Computed values

Pb2V2O5(SeO3)2 [P-1] by PBE0 → calculated minimum vertical gap between the valence and conduction bands 4.61 eV
Na2Ga2GeS6 [Fdd2, No. 43], on the r2SCAN structure by DD-RSH-CAM with spin-orbit coupling → calculated minimum vertical gap between the valence and conduction bands 4.84 eV; vs lab value: band gap = 3.29 eV (orthorhombic)
pyrope (Mg3Al2Si3O12) by r²SCANh → calculated minimum vertical gap between the valence and conduction bands 7.08 eV; vs lab value: band gap = 8.7 eV (pyrope, 300 K, normal-incidence specular reflectance)
Eu3Fe5O12 garnet by r²SCANh → calculated minimum vertical gap between the valence and conduction bands 1.79 eV
Pb2O3 [P21/c] by r²SCANh → calculated minimum vertical gap between the valence and conduction bands 2.21 eV
K2EuGeSe5 [P21/c] by r²SCAN0 → calculated minimum vertical gap between the valence and conduction bands 3.01 eV; vs lab value: band gap = 1.84 eV (monoclinic)
antifluorite Mg2Pb, on the r2SCAN structure by CAM-B3LYP → calculated minimum vertical gap between the valence and conduction bands 2.73 eV
BiCdO2Cl [P21/m, No. 11] by AM05 → calculated minimum vertical gap between the valence and conduction bands 3.25 eV
Cs2Hg6S7 (cesium mercury sulfide) [P42nm, No. 102] by r²SCAN0 → calculated minimum vertical gap between the valence and conduction bands 2.30 eV; vs lab value: band gap = 1.64 eV (direct)
FeTe2O5Br [P21/c, No. 14] by PBE+U → calculated minimum vertical gap between the valence and conduction bands 1.64 eV
perovskite KMgF3 by B3LYP → calculated minimum vertical gap between the valence and conduction bands 9.91 eV
Li2In2SiSe6 [Cc, No. 9] by r²SCAN+D4 → calculated minimum vertical gap between the valence and conduction bands 1.99 eV; vs lab value: band gap = 2.54 eV (powder)
orthorhombic I [Cmce], on the r2SCAN+rVV10 structure by G₀W₀@PBE → calculated minimum vertical gap between the valence and conduction bands 2.01 eV; vs lab value: band gap = 1.3 eV
CuAl2O4 (copper aluminum oxide) [Fd-3m, No. 227] by DFT-HSE06 → calculated minimum vertical gap between the valence and conduction bands 2.86 eV
BaCu2GeS4 [P3121], on the r2SCAN structure by r²SCANh → calculated minimum vertical gap between the valence and conduction bands 2.18 eV; vs lab value: band gap = 2.49 eV (UV-vis diffuse reflectance)
beta-SrCN2 [R-3m, No. 166] by LAK → calculated minimum vertical gap between the valence and conduction bands 4.09 eV
BaY2ZnO5 (barium yttrium zinc oxide) [Pnma, No. 62] by r²SCAN0 → calculated minimum vertical gap between the valence and conduction bands 5.83 eV
NaSmP2S6 [P21/c, No. 14] by DFT-r2SCAN (remark: 4f levels left out) → calculated minimum vertical gap between the valence and conduction bands 3.23 eV
SeCl4 [C2/c] by DFT-PBE (remark: it relaxed far from the starting structure) → calculated minimum vertical gap between the valence and conduction bands 3.15 eV
BiTeI [P3m1, No. 156] by LAK → calculated minimum vertical gap between the valence and conduction bands 1.54 eV; vs lab value: BiTeI (P-3m1): band gap = 0.38 eV
K2ReH9 (potassium rhenium hydride) [P-62m, No. 189] by HSE06, corrected for spin-orbit coupling → calculated minimum vertical gap between the valence and conduction bands 6.43 eV
löllingite-type RuAs2, on the r2SCAN structure by B3LYP → calculated minimum vertical gap between the valence and conduction bands 1.94 eV
Cs2CO3 [P21/c, No. 14] by r²SCANh → calculated minimum vertical gap between the valence and conduction bands 4.85 eV
defect chalcopyrite HgIn2Te4, on the r2SCAN+rVV10 structure by DD-r²SCANH with spin-orbit coupling → calculated minimum vertical gap between the valence and conduction bands 1.15 eV; vs lab value: band gap = 0.86 eV